First-principles data

With PET-OMAD-S (machine-learned potential), we obtain for Cd$_3$B$_2$Si$_3$C$_2$ (#187) a cell volume per atom of 14 Å³/atom.
Calculations on GdGa3O6 (R3) with PBE yield a magnetic moment per atom of 0.7 μB/atom.
Calculations on ordered Cd$_{0.75}$Zn$_{0.25}$S (#215) ((001) in-plane biaxial strain of +1%) with r2SCAN yield a lowest Γ-point phonon frequency excluding acoustic modes (imaginary reported as negative) of 54.61 cm^-1 and a ⟨ε$_∞$⟩ of 5.515.
Calculations on Mg2ZnO3 (P-3m1) (-3% uniaxial strain along [0001], other dimensions held) with HSE06@PBE yield a theoretical E$_{gap}$ of 5.3 eV.
Calculations on BaB$_6$ (#221) ((110) in-plane biaxial strain of -3.6%) with r2SCAN yield a cell volume per atom of 10 Å³/atom. In the lab, unstrained BaB6 (Pm-3m) shows a volume of 11.11 Å³/atom (diffraction).
Calculations on alpha-AlPO$_4$ (at a pressure of 20 GPa) with PBE yield a hole conductivity effective mass (directional harmonic mean) of 3.131 m₀.
Calculations on Al$_3$As$_2$Sb (#156) (uniaxial strain ε = +1.5% along [1$\bar{1}$00]) with PBE0@PBE yield a theoretical E$_{gap}$ of 1.6 eV.
Calculations on BN (#42) (uniaxial strain ε = -2.4% along [100]) with r²SCAN+rVV10 yield a theoretical smallest direct gap of 5.251 eV. As measured, BN (hexagonal layered, P63/mmc) has a smallest direct gap of 6.36 eV (film, 300 K, photocurrent excitation spectroscopy).
Calculations on GeSi$_2$ (#164) ((0001) in-plane biaxial strain of -2.4%) with PBEsol (remark: doubtful: the gap is so narrow that the bands may be crossed or inverted) yield a theoretical smallest direct gap of 1.061 eV.
With PBEsol, we obtain for AgAl$_4$ (#187) a cell volume per atom of 16 Å³/atom.
With HSE06, we obtain for CuBiNF (#156) a theoretical smallest direct gap of 1.446 eV.
Calculations on ordered HgSe$_{0.5}$Te$_{0.5}$ (#115) with PBE+D4 yield a cell volume per atom of 32 Å³/atom.